In the lab, NiTi (P21/m) shows a volume of 13.70 Å³/atom (diffraction). B2 NiTi (Pm$\bar{3}$m) was studied in r2SCAN, where its volume per atom equals 13.4 A^3/atom.